Simulation summary

When the (0001) Y5Ru3 surface (P6_3/mcm) is calculated with DFT (r2SCAN) (remark: on (0001), next to Ru and Y), the final-state energy for CH4 dissociation onto adjacent sites (r2SCAN) is -0.81 eV. When FeCo2Si3 (P2_12_12_1) is calculated with DFT (r2SCAN) (remark: the magnetic order is undecided), the largest local moment is 0.93 Bohr magnetons, the magnetisation μ0M is 0.36 T, the unsigned degree of spin polarisation at EF is 97 % and the energy change from FM to the most stable non-FM ordering is 1 meV per magnetic atom. When NaBa4Lu2ScH6O6 (P4nc) is calculated with DFT (r2SCAN), the ρ_calc is 5.65 g/cm3, the E_hull (compound itself excluded from the hull) is 33 meV atom⁻¹ and the cohesive energy is 4.79 eV atom⁻¹. When the (0001) surface of Ag7Au2 (P-31m) is calculated with DFT (r2SCAN), the work function Φ is 4.54 eV. When Mg2CoGa (P63/mmc) is calculated with r²SCAN+rVV10, the largest local moment is 1.06 Bohr magnetons, the magnetisation μ0M is 0.00 T, the unsigned degree of spin polarisation at EF is 0.00 % and the energy change from FM to the most stable non-FM ordering is -42 meV per magnetic atom. We ran a hybrid's calculation of manganese's light (HSE06 ΔSCF on r²SCAN+U's structure, scaled to measurement) on Ca3Hf2O7 (Cmc2_1) (ion: Mn2+) and found that its Mn²⁺ emission energy is 2.06 eV. We ran r²SCAN+rVV10 on TaAlSi (Fdd2) and found that its formation energy per atom is -0.38 eV atom⁻¹. When TiB3O6 (C2/c) is calculated with DFT (r2SCAN), the ρ_calc is 3.33 g/cm3, the E_hull (compound itself excluded from the hull) is 199 meV atom⁻¹ and the cohesive energy is 6.55 eV atom⁻¹.